Simulation summary

1. triclinic Ga4Ge3O12 [P-1]: r2SCAN+rVV10 calculated Eg (direct) 2.92 eV
2. hexagonal Al(IO3)3 [P63]: HSE06 calculated Eg (direct) 5.04 eV, calculated band gap with SOC 4.85 eV
3. tetragonal MgGa2GeN4 [I-42m]: HSE06 calculated Eg (direct) 3.43 eV
4. orthorhombic Sr2HfS4 [Pbam]: HSE06 calculated Eg (direct) 2.39 eV
5. triclinic C4P2F12 [P-1]: HSE06 calculated Eg (direct) 5.28 eV
6. Ge: HSE06 calculated Eg (direct) 0.87 eV, calculated band gap with SOC 0.70 eV
7. Ni2In-type Rb2S [P63/mmc]: HSE06 calculated Eg (direct) 2.99 eV
8. BaTe2O6 [Cmcm]: HSE06 calculated Eg (direct) 3.96 eV
9. α-PbO2-type ZnF2: HSE06 calculated Eg (direct) 6.28 eV; vs measured: ZnF2 (P42/mnm): band gap 7.0 eV
10. chalcopyrite CuGaS2 [I-42d]: HSE06 calculated Eg (direct) 2.20 eV; vs measured: band gap 2.43 eV (chalcopyrite)
11. monoclinic SrAl4O7 [C2/c]: HSE06 calculated Eg (direct) 5.55 eV; vs measured: SrAl4O7 (C2/c): optical gap 5.11 eV (powder, doped with 15% Dy3+, combustion synthesis, UV absorption)
12. AlSiCN [P3m1]: HSE06 calculated Eg (direct) 5.39 eV
13. rhombohedral MgIn2Se2S2 [R-3m]: HSE06 calculated Eg (direct) 2.13 eV, calculated band gap with SOC 2.08 eV
14. Li2WO4(IV): HSE06 calculated Eg (direct) 5.34 eV
15. Sc2TeSe2 [Fddd]: HSE06 calculated Eg (direct) 0.83 eV
16. orthorhombic AgZnInTe3 [C222]: HSE06 calculated Eg (direct) 0.98 eV
17. MgHfO3 [R-3]: HSE06 calculated Eg (direct) 6.80 eV, mass per unit volume 7.25 g/cm3, energy above the lowest-energy combination of other phases 55 meV/atom
18. trigonal ordered ZnTe0.8S0.2 [P3m1]: HSE06 calculated Eg (direct) 1.29 eV
19. orthorhombic K2S3O6 [Pnma]: HSE06 calculated Eg (direct) 5.07 eV
20. triclinic Fe9O10 [P-1]: HSE06 calculated Eg (direct) 1.82 eV, mass per unit volume 5.62 g/cm3, energy above the lowest-energy combination of other phases 37 meV/atom
21. tetragonal ordered InSb0.5P0.5 [I-42d]: HSE06 calculated Eg (direct) 0.70 eV, mass per unit volume 5.30 g/cm3, energy above the lowest-energy combination of other phases 27 meV/atom
22. monoclinic SiSeS [C2/m]: HSE06 calculated Eg (direct) 3.54 eV
23. rhombohedral ZnGaAsS [R3m]: HSE06 calculated Eg (direct) 1.92 eV
24. triclinic Rb2NaAlO3 [P-1]: HSE06 calculated Eg (direct) 4.39 eV